Calculated properties

Formula; Space group; System; Method; Remark; Result; expt.
Bi2Te2Se; R-3m; sheet, 3 layers; LDA (VWN); -; calculated Eg 0.3 eV; Bi2Te2Se (R-3m): band gap 0.3 eV (n-type)
tetragonal O2PbSn; P4mm; sheet, 1 layer; rev-vdW-DF2; doubtful; VBM depth below vacuum 4.5 eV; -
GeSc2Te4; I-4m2; (100) surface, 8.9 Å film; MACE-MPA-0 (machine-learned potential); -; surface energy 0.2 J/m2; -
orthorhombic cobalt ditelluride (010) surface; Pnnm; 15.5 Å film; DFT (PBEsol); -; density of states within about 0.2 eV of the Fermi energy 0.509 states/eV per atom; -
tetragonal BeO4Te; I-4; neutral vacancy on the tellurium sublattice, 30-atom cell; r2SCAN meta-GGA; doubtful: the result may have an error that comes from the set-up or the analysis; mean outward relaxation of the nearest neighbours around the defect -0.424 Å; -
InGaAlAs3; P3m1; (11-20) surface, 10.4 Å film; HSE06 hybrid DFT; -; calculated Eg 1.5 eV; -
trigonal niobium monosulfide; P-3m1; neutral vacancy on the sulfur sublattice, 36-atom cell, Nb-rich; DFT (PBEsol); -; defect formation energy 0.7 eV; -
monoclinic Al3BGaInN6; Cm; -; DFT (PBE); -; V/N 11 Å3/atom; -
cubic CdMg3; Pm-3m; -; DFT-LDA; -; enthalpy of formation -0.1 eV per atom; CdMg3 (DO19, P63/mmc): formation enthalpy -22.6 kJ/mol
trigonal MoPtSe3Te; P3m1; iodine substituting for tellurium, 1 in 4; DFT-LDA; -; density of states within about 0.4 eV of the Fermi energy 0.514 states/eV per atom; -
trigonal strontium disilicide; P-3m1; antimony substituting for silicon, 1 in 18; DFT (PBE); -; density of states within about 0.4 eV of the Fermi energy 0.259 states/eV per atom; -
La2Si3N4O3; P-421m; (100) surface, 11.7 Å film; DFT (PBEsol); -; surface energy 2.3 J/m2; -
monoclinic Al3B2GaN6; Cm; -; DFT (PBE); -; V/N 10 Å3/atom; -
L11 PdPt; R-3m; neutral palladium-on-platinum antisite defect, 32-atom cell; DFT-LDA; doubtful; density of states within about 0.4 eV of the Fermi energy 1.554 states/eV per atom; -
monoclinic La3LuO6 (010) surface; Cm; 5.8 Å film; DFT-LDA; doubtful: the cell's symmetry or starting geometry may have kept it from a lower structure; surface energy 1.3 J/m2; -
boron nitride; -; sheet; PBE+D3; -; average in-plane Young's modulus Y2D 274.4 N/m; -
trigonal CdSSeZn (11-20) surface; P3m1; 8.2 Å film; DFT (PBE); -; conduction band minimum below the vacuum level 4.1 eV; -
orthorhombic SSe3W2; Pmn21; sheet, 2 layers; HSE06@PBE; -; calculated Eg 1.8 eV; -
trigonal lithium niobate (11-20) surface; -; 7.7 Å film; DFT (PBE); -; conduction band minimum below the vacuum level 4.2 eV; LiNbO3 (R3c): electron affinity 1.5 eV
Ta3CN2; Cm; Bi substituting for Ta (6-fold site), 1 in 18; r2SCAN+SOC; -; density of states within about 0.4 eV of the Fermi energy 0.252 states/eV per atom; -
Cu2AlGaS4; I-4; -; PBE+D3(BJ); -; calculated Eg 1.2 eV; -
monoclinic AlAsInP; Pm; -; DFT (PBE); -; "a 5.834 Å; lattice parameter b 4.125 Å; unit-cell edge length c 12.36 Å"; -
rhombohedral BST50; R3m; -; HSE03; -; "calculated largest energy gap near the Fermi level 3.377 eV; calculated HOMO-LUMO gap 3.377 eV"; BaSrTi2O6 (alloy, Pm-3m): band gap 3.46 eV (film, optical absorption edge)
rock-salt lead selenide (001) surface; Fm-3m; 15.5 Å film; SCAN; -; VBM depth below vacuum 4.8 eV; -